Computed values

Crystal & Space group & System & experimental value & Theory & Remark & Result \\
\hline
KInClBr & #99 & - & - & MACE-MPA-0 (machine-learned potential) & - & lowest zone-center optical phonon frequency (negative if imaginary) -40.61 cm^-1 \\
AlGaF$_6$ & #148 & +2.25% equibiaxial strain in (0001), other strain components zero & - & PBE & - & lowest zone-center optical phonon frequency (negative if imaginary) 73.68 cm^-1; mean electronic dielectric constant ε$_∞$ 2.068; orientationally averaged refractive index in the long-wavelength limit 1.438; extraordinary minus ordinary refractive index 0.001 \\
cubic strontium zirconium oxide & #221 & pressure: 3 GPa & - & PBEsol & - & lowest zone-center optical phonon frequency (negative if imaginary) -77.32 cm^-1 \\
TiPtSi & #62 & -0.8% isotropic strain within the (001) plane & - & PBE & - & lowest zone-center optical phonon frequency (negative if imaginary) 75.56 cm^-1 \\
zirconium(III) nitride (ZrN) & #194 & - & - & PBE & - & lowest zone-center optical phonon frequency (negative if imaginary) 169.5 cm^-1 \\
anatase titanium(IV) oxide & - & - & - & PBEsol & - & lowest zone-center optical phonon frequency (negative if imaginary) 134.6 cm^-1 \\
beta-quartz germanium oxide & - & - & GeO2 (P42/mnm): electronic permittivity = 4.1 (in the basal plane) & PBEsol & - & lowest zone-center optical phonon frequency (negative if imaginary) -110.9 cm^-1; mean electronic dielectric constant ε$_∞$ 2.776 \\
BaCaHf2O6 & P4/mmm & - & - & PBEsol & - & lowest zone-center optical phonon frequency (negative if imaginary) -140.9 cm^-1; mean electronic dielectric constant ε$_∞$ 4.611; orientationally averaged refractive index in the long-wavelength limit 2.147; extraordinary minus ordinary refractive index 0.002 \\
InGaS2 & P-6m2 & - & - & vdW-DF-cx & - & lowest zone-center optical phonon frequency (negative if imaginary) 19.05 cm^-1 \\
In10P8SbAs & Pm & - & - & GFN1-xTB (tight binding) & - & lowest zone-center optical phonon frequency (negative if imaginary) -30.27 cm^-1 \\
Pb$_2$SeTe & #166 & - & - & PBEsol & - & lowest zone-center optical phonon frequency (negative if imaginary) 47.31 cm^-1 \\
GaAl$_2$B$_3$As$_6$ & #156 & - & - & MACE-MPA-0 (machine-learned potential) & - & lowest zone-center optical phonon frequency (negative if imaginary) 41.46 cm^-1 \\
Li2O & Pn-3m & - & - & RPBE & - & lowest zone-center optical phonon frequency (negative if imaginary) 46.67 cm^-1 \\
BaCaTi$_2$O$_6$ & #99 & - & - & rigid-ion Morse (force field) & doubtful & lowest zone-center optical phonon frequency (negative if imaginary) 101.5 cm^-1 \\
tetragonal magnesium difluoride & - & - & electronic permittivity = 1.91 (rutile), refractive index = 1.37 (at 2200 nm, Irtran-1), size of the birefringence = 0.012 (single crystal, green light, optically positive) & PBEsol & - & lowest zone-center optical phonon frequency (negative if imaginary) 84.61 cm^-1; mean electronic dielectric constant ε$_∞$ 2.040; orientationally averaged refractive index in the long-wavelength limit 1.428; extraordinary minus ordinary refractive index 0.011 \\
MgTaNbO6 & P42nm & - & - & PBEsol & doubtful & lowest zone-center optical phonon frequency (negative if imaginary) -33.70 cm^-1 \\